Simulation summary

Task: estimate the PBEsol+D3(BJ)-ATM result for K2YScTe4 [P2/m] (remark: doubtful).
Answer: mean electronic dielectric constant ε∞ 8.002 and direction-averaged n(0) 2.829

Task: estimate the MACE-MPA-0 (machine-learned potential) result for Ba3Ga3Ge2SbO14 [P321].
Answer: cell volume per atom 15.2 Å³ per atom

Q: What does r2SCAN+D3(BJ)-ATM give for AlNbO4 [P2/c]?
A: The min. optical phonon freq. at Γ (imag. as negative) is 157.2 cm-1, the mean electronic dielectric constant ε∞ is 4.637 and the direction-averaged n(0) is 2.154.

Task: estimate the RPA@r2SCAN result for BaAu2 [P6/mmm] (remark: doubtful: it includes the strain energy of another functional's geometry).
Answer: E_f -0.72 eV/atom

Task: estimate the GGA-PBEsol result for ordered Hf0.25Zr0.75O2 [I-42m].
Answer: transverse sound velocity vt of the polycrystalline aggregate 3.226 km/s and Debye temperature (elastic) 483.8 K

Task: estimate the HSE06 result for Ti3AuN [Pm-3m].
Answer: cell volume per atom 13.8 Å³ per atom

Q: What does r2SCAN+SOC give for ScTe [P63/mmc]?
A: The cell volume per atom is 25.4 Å³ per atom.
When it is measured, the volume is 24.71 Å³/atom (293 K, diffraction).

Task: estimate the r²SCAN result for ordered SrBr0.25Cl1.75 [P-43m].
Answer: mass density 3.217 g/cm3, mean distance to the closest neighbouring atom 3.038 Å, a 7.049 Å, mean separation ⟨d⟩ between chlorine and its 4 closest neighbors 3.046 Å and mean separation ⟨d⟩ between bromine and its 4 closest neighbors 3.096 Å

Task: estimate the GGA-PBEsol result for LaGd2In3 [P4/mmm].
Answer: cell volume per atom 26.7 Å³ per atom

Q: What does BEEF-vdW give for HfPdCuGa2 [I-4m2]?
A: The average DOS within approximately ±0.2 eV of the Fermi level is 0.670 states/eV per atom.

Q: What does r2SCAN+SOC give for Pt2InF8 [C2/m] (+3% (010) biaxial strain, out-of-plane dimension fixed)?
A: The average DOS within approximately ±0.4 eV of the Fermi level is 0.219 states/eV per atom.

Task: estimate the r²SCAN result for Nb5Mo3 [P4/mmm] (at 3 gigapascals).
Answer: ΔV/V0 -1.378 %

Task: estimate the r2SCAN+rVV10 result for Na5LiCl3Br3 [P1].
Answer: E_f -1.92 eV/atom

Task: estimate the GGA-PBEsol result for Ta4Cr3 [P6/mmm] (uniaxial strain ∥ [0001]: +2.4%).
Answer: calculated electronic band gap 0.00 eV

Q: What does PET-OMAD-S (machine-learned potential) give for Ti4C2AsP [P-6m2]?
A: The cell volume per atom is 12.6 Å³ per atom.

Q: What does HSE06+D3(BJ) give for HfZrSe3Te [P3m1]?
A: The E_f is -1.40 eV/atom.

Task: estimate the r2SCAN+D3(BJ) result for inverse perovskite Sr3SnO (remark: doubtful: the gap is so narrow that the bands may be crossed or inverted).
Answer: calculated electronic band gap 0.02 eV

Task: estimate the LDA result for PbGaAlS4 [P4/nbm] (remark: without LO-TO splitting).
Answer: highest optical phonon frequency at Γ 474 cm-1

Task: estimate the rev-vdW-DF2 result for AgCuZnSiSe4 [I-4] (remark: doubtful: it includes the strain energy of another functional's geometry).
Answer: E_f -0.34 eV/atom

Q: What does LDA give for NaRuF6 [R-3] (remark: doubtful)?
A: The direction-averaged hole mass mh (harmonic mean) is 5.517 mₑ.

Task: estimate the r²SCAN result for KInW2O8 [P-3m1] (remark: doubtful).
Answer: direction-averaged hole mass mh (harmonic mean) 2.771 mₑ

Task: estimate the r2SCAN+rVV10 result for In6N5P [P31m].
Answer: E_f -0.13 eV/atom

Task: estimate the HSE03 result for KCuTe [Cmcm] (remark: doubtful: it relaxed to a cell whose proportions differ from the given one's by over 8%).
Answer: calculated minimum direct energy gap 2.924 eV and direction-averaged hole mass mh (harmonic mean) 1.075 mₑ

Q: What does r²SCAN give for Rb4Au4Se2TeS [Imm2] (remark: without LO-TO splitting)?
A: The highest optical phonon frequency at Γ is 321 cm-1.